{"formula": "Zr2NbSb", "sg": "Ama2", "xc": "DFT-r2SCAN", "density of states within about 0.2 eV of the Fermi level [states/eV per atom]": 1.209}
{"formula": "Ni₄VSi₃", "sg": "Cmm2, orthorhombic", "xc": "MACE-MPA-0 (machine-learned potential)", "lowest optical phonon at the zone centre (negative if imaginary) [cm⁻¹]": 29.06}
{"formula": "TaWCo₆", "sg": "I4mm, tetragonal", "xc": "DFT-r2SCAN", "reflectance at 589 nm [%]": 63.13, "refractive index at 589 nm": 5.036, "extinction coefficient at 589 nm": 4.266, "refractive index at 193 nm": 1.091, "extinction coefficient at 193 nm": 2.495}
{"formula": "Cs2Ca2PAs", "sg": "I-4m2", "xc": "DFT-PBEsol", "mean electron mass [electron masses]": 0.51}
{"formula": "Ag₂InAlS₂TeSe", "sg": "P1, triclinic", "xc": "DFT-HSE06", "remark": "doubtful: it includes the strain energy of another functional's geometry", "energy of formation [eV per atom]": -0.6}
{"formula": "Ge₃Se", "sg": "Cmcm, orthorhombic", "xc": "DFT-HSE06", "energy of formation [eV per atom]": 0.3}
{"formula": "V₈Ni", "sg": "I4/mmm, tetragonal", "xc": "DFT-PBEsol", "elastic constant C33 [GPa]": 307.2, "elastic constant C44 [GPa]": 49.83, "Poisson's ratio (Hill average)": 0.362, "longitudinal speed of sound in a polycrystal [km/s]": 6.487, "transverse speed of sound in a polycrystal [km/s]": 3.018, "elastic Debye temperature [K]": 434.8}
{"formula": "NaN3", "sg": "R-3m", "xc": "DFT (LDA)", "volume [Å³ per atom]": 13}
{"formula": "HfFe₅", "sg": "F-43m, cubic", "xc": "PET-OMat-S (machine-learned potential)", "lowest optical phonon at the zone centre (negative if imaginary) [cm⁻¹]": 146.8}
{"formula": "strontium zirconium selenide", "sg": "Pnma, orthorhombic", "case": "-0.5% axial strain in the [001] direction", "xc": "DFT-PBEsol", "energy relative to the unstrained cell [meV/atom]": 0.134, "uniaxial stress, positive in tension [GPa]": -0.325}
{"formula": "AgCu", "sg": "R-3m, rhombohedral", "xc": "MEAM (force field)", "lowest optical phonon at the zone centre (negative if imaginary) [cm⁻¹]": 129.3}
{"formula": "molybdenum(IV) selenide", "sg": "P-6m2, hexagonal", "case": "at 2 gigapascals", "xc": "HSE06+D3", "mean electron mass [electron masses]": 0.49, "observed": "MoSe2 (1H monolayer, P63/mmc): electron mass 0.8 m_e (monolayer, temperature dependence of Shubnikov-de Haas oscillation amplitude)"}
{"formula": "Co₂FeSi", "sg": "P4₂/mmc, tetragonal", "xc": "BEEF-vdW", "energy of formation [eV per atom]": -0.3, "observed": "Co2FeSi (Fm-3m): formation enthalpy -154 kJ/mol (powder, 298 K, high-temperature direct synthesis calorimetry)"}
{"formula": "bismuth trioxide", "sg": "R3m, rhombohedral", "xc": "r2SCAN+D3(BJ)", "volume [Å³ per atom]": 18, "observed": "Bi2O3 (P-421c): volume 16.88 Å³/atom (diffraction)"}
{"formula": "Rb2MgCdF6", "sg": "Fm-3m", "case": "-2% biaxial strain in the (001) plane", "xc": "PBEsol+D3", "remark": "doubtful", "hole mass (harmonic mean over directions) [m_e]": 2.610}
{"formula": "β-NbPt₃", "case": "at 15 gigapascals", "xc": "DFT (LDA)", "density of states within about 0.4 eV of the Fermi level [states/eV per atom]": 0.505}
{"formula": "Sr₂Ca₂Sb₂Te", "sg": "I4/mmm, tetragonal", "xc": "DFT-PBEsol", "volume [Å³ per atom]": 37}
{"formula": "Y4Au2InGa", "sg": "R-3m", "xc": "MS0", "energy of formation [eV per atom]": -0.8}
{"formula": "As₂TeSeBr₂", "sg": "P1, triclinic", "xc": "r2SCANh", "remark": "doubtful: it includes the strain energy of another functional's geometry", "energy relative to the Pm order with 46% unlike pairs [meV/atom]": 89.94}
{"formula": "Sr₂ScTaO₆", "sg": "P4/mmm, tetragonal", "case": "in the unit cell of Ba₂ScTaO₆", "xc": "DFT-HSE06", "theoretical smallest direct gap [eV]": 2.935}
{"formula": "niobium tetratelluride", "sg": "P4/mcc, tetragonal", "case": "biaxial ε∥ = -0.75%, (100) plane", "xc": "N12", "volume [Å³ per atom]": 28, "observed": "unstrained NbTe4 (P4/mcc): volume 28.88 Å³/atom (diffraction)"}
{"formula": "Fe2AgGa3", "sg": "P4/mmm", "case": "spins alternating (110) planes", "xc": "EV93", "density of states within about 0.4 eV of the Fermi level [states/eV per atom]": 0.654, "largest spin moment on one atom [μB]": 1.353}
{"formula": "HAlSeO₅", "sg": "C2/c, monoclinic", "case": "in the unit cell of HAlSO₅", "xc": "DFT-PBEsol", "mean electron mass [electron masses]": 0.58}
{"formula": "Mg₃Nb₆O₁₁", "sg": "P-3m1, trigonal", "case": "(10-10) plane strained biaxially by +1.5%, remaining dimensions unchanged", "xc": "evGW@r2SCAN", "theoretical band gap [eV]": 1.4}
{"formula": "C₆H₈Br₂N₂Ni", "sg": "P2/c, monoclinic", "xc": "PBEsol+DMFT", "theoretical band gap [eV]": 0.8}
{"formula": "Ga6InN2As5", "sg": "Cm", "xc": "PET-OMat-S (machine-learned potential)", "remark": "without LO-TO splitting", "top optical phonon [cm⁻¹]": 476}
{"formula": "Sn2GeSe3", "sg": "C2/c", "xc": "AM05", "remark": "doubtful: it includes the strain energy of another functional's geometry", "energy of formation [eV per atom]": -0.4}
{"formula": "Pb₃GeS₂Se₂", "sg": "Cmmm, orthorhombic", "xc": "DFT-HSE06", "remark": "doubtful: it includes the strain energy of another functional's geometry", "energy of formation [eV per atom]": -0.4}
{"formula": "C₁₇H₁₀FN₃O₂", "sg": "P-1, triclinic", "case": "at 1.5 gigapascals", "xc": "rVV10", "lowest optical phonon at the zone centre (negative if imaginary) [cm⁻¹]": 37.08}
{"formula": "Sc₂InO", "sg": "R-3m, rhombohedral", "xc": "DFT-r2SCAN", "density of states within about 0.2 eV of the Fermi level [states/eV per atom]": 0.301, "mean Fermi velocity [10⁵ m/s]": 5.037}
{"formula": "ordered Cd₀.₇₅Hg₀.₂₅Te", "sg": "Fmm2, orthorhombic", "xc": "DFT-PBEsol", "remark": "doubtful: it relaxed to a cell whose proportions differ from the given one's by over 8%", "volume [Å³ per atom]": 34}
{"formula": "BaPtTeS₆", "sg": "P-31m, trigonal", "xc": "DFT (LDA)", "remark": "doubtful: it includes the strain energy of another functional's geometry", "energy relative to the P312 order [meV/atom]": 74.48}